First-principles data

formula; space group; case; lab value; functional; remark; result
LiIn5Te8; P-42m; neutral Te vacancy, Te-rich; -; r²SCAN+rVV10; -; defect formation energy 1.55 eV
HgIn₂SnP₄; No. 121; -; -; HSE06+D3; -; theoretical band gap 1.09 eV
NiGeTeO₆; No. 163; V_Ni×, Ni-rich; -; r²SCAN+U; -; defect formation energy 6.80 eV
(001) ZrSn₂ surface; No. 70; sites: 2; -; RPA, on RPBE's structures; -; adsorption energy of CO in the random phase approximation -0.90 eV
Hf2Zr2O; P4/mmm; temperature: 1200; -; PET-MAD, by classical dynamics; -; mean linear thermal expansion coefficient from 300 to 1200 K by molecular dynamics with a universal interatomic potential 8.3 ppm/°C
LiNdBi; Pnma; (210) surface; -; r²SCAN+rVV10; -; E_vac − EF 3.48 eV
(10-13) AlSiTe₃ surface; No. 162; -; -; DFT-r2SCAN; -; γ_surf 0.12 J/m2
Sc₅Rh₂; No. 15; -; -; DFT-r2SCAN; -; B0 83 GPa
(110) lanthanum polyphosphate surface; No. 20; -; -; r²SCAN+rVV10; -; "electron affinity (semilocal DFT) 1.23 eV; ionization potential (semilocal DFT) 6.90 eV"
dolomite-type MgSn(BO₃)₂; -; -; -; a search for surface states (r²SCAN); may differ on a face or cut of like energy; "theoretical energy depth to which empty surface states extend into the bandgap 0.56 eV; theoretical energy by which filled surface states extend into the bandgap 1.06 eV; theoretical energy range of the band gap covered by surface states 1.62 eV"
SrCaYBiO₆; No. 4; -; -; DFT-r2SCAN; -; "G-modulus 68 GPa; Young's modulus E 174 GPa"
Zr₃WN₆; No. 206; -; -; r²SCAN+rVV10; -; theoretical band gap 1.27 eV
K₂ZnSe₂; No. 72; -; band gap 3.4 eV (powder, diffuse reflectance); DFT-HSE06; -; theoretical band gap 3.30 eV
(1-31) Ga₇Re(BF₄)₈ surface; No. 1; -; -; DFT-r2SCAN; -; γ_surf 0.16 J/m2
(110) SnGeO₄ surface; No. 65; -; -; HSE06, as a correction to r²SCAN+rVV10; -; "ionization energy (HSE06) 9.11 eV; hybrid-functional (HSE06) electron affinity at the most stable facet 6.48 eV"
Rb2Mo3O10; C2/c; -; -; DFT-r2SCAN; -; electronic part of the relative permittivity at the r²SCAN level 2.90